First-principles data

With PBE0, we obtain for Sr2GeMnO6 [P-3m1] (on the lattice of Sr2PbMnO6) a calculated bandgap of 3.49 eV.
With PBE0@PBE, we obtain for HfSnSi2O8 [P2] a calculated bandgap of 5.84 eV.
With DFT-PBEsol, we obtain for a sheet of GeSe (+1% biaxial strain in its plane) a calculated bandgap of 0.94 eV.
Experiment gives Ge0.8Si0.2 (diamond, random alloy, Fd-3m) a band gap of 0.85 eV (300 K). With MS2, we obtain for Ge4Si [I-4m2] a calculated bandgap of 0.66 eV.
With rVV10, we obtain for HfGeTi2O8 [Pmm2] (-1% biaxial strain in the (001) plane) a calculated bandgap of 2.08 eV.
With DFT-PBE, we obtain for InGa4Sb5 [Cm] a calculated bandgap of 0.00 eV.
Experimentally, unstrained TiO2 (anatase, I41/amd) has a band gap of 3.2 eV. With GW (G0W0 from PBE), we obtain for TiO2 [Fd-3m] (+0.75% biaxial strain in the (001) plane) a calculated bandgap of 5.65 eV.
Calculations on BiSbSeTe2 [R3m] with hybrid DFT (HSE06) yield a calculated bandgap of 0.28 eV.
With DFT (LDA), we obtain for TiMoH [Amm2] (-2.4% biaxial strain in the (001) plane) a calculated bandgap of 0.00 eV.
With DFT-PBE, we obtain for Ba2TiSnO6 [Amm2] (+2% uniaxial strain along [001], other dimensions held) a calculated bandgap of 1.84 eV.
In experiments on CaS (NaCl type, Fm-3m) at ambient pressure, the band gap is 4.43 eV (single crystal, 2 K, indirect, X conduction band to Gamma valence band). With HSE06@PBE, we obtain for rock-salt CaS [Fm-3m] (at 1.5 GPa) a calculated bandgap of 3.54 eV.
When unstrained SrHfO3 (cubic perovskite, Pm-3m) is measured, the band gap is 6.1 eV. Calculations on tetragonal strontium hafnate [I4/mcm] (-1.5% biaxial strain parallel to (001)) with DFT-PBEsol (remark: doubtful) yield a calculated bandgap of 4.05 eV.
Calculations on YAlTaNbO8 [P2] (under uniaxial strain of +2% in the [010] direction) with PBE0@PBE yield a calculated bandgap of 5.99 eV.
Calculations on Ba3HfTi2O9 [Pmm2] (under uniaxial strain of -1.6% in the [010] direction) with DFT-PBEsol yield a calculated bandgap of 2.12 eV.
In the lab, unstrained SiC (2H, P63mc) shows a band gap of 3.3 eV (indirect). Calculations on wurtzite silicon carbide (+1.5% biaxial strain parallel to (10-10)) with GW (G0W0 from PBEsol) yield a calculated bandgap of 3.01 eV.
With DFT-PBE, we obtain for ZrSi2N4 [R3m] a calculated bandgap of 2.17 eV.
With DFT (r2SCAN), we obtain for ZrGe2SiO8 [Cmm2] a calculated bandgap of 3.05 eV.
Calculations on Sn5O6 [P21/c] (+3.6% uniaxial strain along [001], other dimensions held) with PBE0 yield a calculated bandgap of 3.18 eV.
Experimentally, Ta2O5 (phase not stated) has a band gap of 4.0 eV (approximate). Calculations on Ta2O5 [Pbam] with PBE0@PBE yield a calculated bandgap of 5.60 eV.
Calculations on Y2GaP3 [P-6m2] (on the lattice of Sc2GaP3) with DFT (LDA) yield a calculated bandgap of 0.00 eV.
Calculations on CaMgRb2F6 [Fm-3m] (+1% uniaxial strain along [001]) with LAK yield a calculated bandgap of 7.47 eV.
Calculations on Zn2SSe [P3m1] (-2.4% biaxial strain parallel to (0001)) with mBJ (remark: doubtful: the pseudopotential, basis or grid may have caused an error) yield a calculated bandgap of 2.92 eV.
Calculations on HfTi3O8 [Pmmm] with HSEsol yield a calculated bandgap of 3.21 eV.
With HSE03, we obtain for In5GaAsP2Sb3 [Pm] ([010]–[001] shear strain: +5.4%) (remark: doubtful: the step to a band edge, which was taken from another method's bands, may not hold here) a calculated bandgap of 0.00 eV.
Calculations on BiPbP12 [P-1] with DFT-PBEsol yield a calculated bandgap of 0.00 eV.
Calculations on InGa2N3 [I-4m2] (under uniaxial strain of +1% in the [001] direction) with DFT (LDA) yield a calculated bandgap of 0.67 eV.
Calculations on MnPd2Sb [P4/mmm] (P4/mmm ordered phase, 67% dissimilar pairs) with DFT-PBE yield a calculated bandgap of 0.00 eV.
Measurements on unstrained NiO (R-3m) find a band gap of 4.0 eV (powder, O K-edge x-ray emission and absorption). With WC, we obtain for NiO (nickel monoxide) [R-3m] (-1.2% biaxial strain parallel to (11-20)) a calculated bandgap of 0.82 eV.
Calculations on Ti4V2CN [P-3m1] (with the lattice vectors of Ti4Al2CN) with DFT-PBE yield a calculated bandgap of 0.00 eV.
As measured, Y2O3 (Ia-3) has a band gap of 5.7 eV. With DFT-PBE, we obtain for Y2O3 (yttrium(III) oxide) [P21/m] a calculated bandgap of 2.83 eV.
With B3LYP, we obtain for CuFeC2O6 [R-3] (-0.75% biaxial strain parallel to (0001)) a calculated bandgap of 0.87 eV.
Experiment gives Ba2OTe (P4/nmm) an optical gap of 3.0 eV (approximate value). Calculations on Ba2OTe [R-3m] with DFT-PBE yield a calculated bandgap of 1.09 eV.